PBE+D3 predicts that Mg2SiO4 (P-3m1) has a mean atomic volume of 10.7 Å³ per atom. Experiment gives Mg2SiO4 (Pnma) a volume of 10.34 Å³/atom (diffraction). AM05 gives Pb2ZnS2Se (Cm) (on the lattice of Pb2SnS2Se) a computed smallest valence-to-conduction band gap at the same k-point of 0.725 eV.